Calculated properties

Within DFT (r2SCAN), Zn$_4$Ga$_4$Al$_3$ [P$\bar{1}$, #2] is found to have a V/N of 17 Å3/atom. Within r²SCAN+U, LiLa$_2$WO$_6$ [P2$_1$/c, #14] is found to have a V/N of 13 Å3/atom. YZr$_3$Co$_8$ [R3m, #160] was studied in DFT (r2SCAN), where its V/N equals 14 Å3/atom. Within DFT (r2SCAN), Ni$_2$Pt$_3$Cu [P4/mmm, #123] is found to have a V/N of 13 Å3/atom. Na$_4$Tl$_3$CoO$_8$ [R$\bar{3}$m, #166] was studied in DFT (r2SCAN), where its V/N equals 12 Å3/atom. Within DFT (r2SCAN), BaNiN [P4$_2$/mmc, #131] is found to have a V/N of 19 Å3/atom. In the lab, BaNiN (Pnma) shows a volume of 19.89 Å³/atom (diffraction). Within DFT (r2SCAN), Hf2CoNi9 [P4/mmm] is found to have a V/N of 12 Å3/atom. TiH$_2$S [R3m, #160] was studied in DFT (r2SCAN), where its V/N equals 9 Å3/atom. Within r²SCAN+U, K3Sr2PuO6 [C2/m] is found to have a V/N of 17 Å3/atom. Within DFT (r2SCAN), SrAlON [Pca2$_1$, #29] is found to have a V/N of 14 Å3/atom. Li2ThTe3 [C2/m] was studied in r²SCAN+rVV10, where its V/N equals 29 Å3/atom. Within r²SCAN+rVV10, C$_{11}$H$_{14}$N$_2$O$_4$S [P2$_1$, #4] is found to have a V/N of 9 Å3/atom. C$_{10}$H$_{18}$O$_2$ [P2$_1$, #4] was studied in r²SCAN+rVV10, where its V/N equals 8 Å3/atom. Ce$_2$H$_2$BrCl$_3$ [P3m1, #156] was studied in r²SCAN+rVV10, where its V/N equals 23 Å3/atom. Within r²SCAN+rVV10, Sr$_2$GeBr$_6$ [P2$_1$/c, #14] is found to have a V/N of 30 Å3/atom. VCoIrZn [F$\bar{4}$3m, #216] was studied in DFT (r2SCAN), where its V/N equals 13 Å3/atom. Within DFT (r2SCAN), Ti$_2$Mn$_{12}$P$_7$ [P$\bar{6}$, #174] is found to have a V/N of 13 Å3/atom. CuCoGeS$_4$ [Imma, #74] was studied in DFT (r2SCAN), where its V/N equals 16 Å3/atom. Within DFT (r2SCAN), La2Cu7Al12 [P-3] is found to have a V/N of 17 Å3/atom. Zr$_3$NbTe$_8$ [R$\bar{3}$m, #166] was studied in r²SCAN+rVV10, where its V/N equals 31 Å3/atom. Ag$_2$NpO$_2$(PO$_4$)$_2$ [C2/m, #12] was studied in DFT (r2SCAN), where its V/N equals 14 Å3/atom. Ta$_6$W$_5$Ru [Immm, #71] was studied in DFT (r2SCAN), where its V/N equals 17 Å3/atom. Within r²SCAN+rVV10, LaYSbTe [R3m, #160] is found to have a V/N of 32 Å3/atom. Rb$_2$AuO$_2$ [I4/mmm, #139] was studied in r²SCAN+rVV10, where its V/N equals 23 Å3/atom.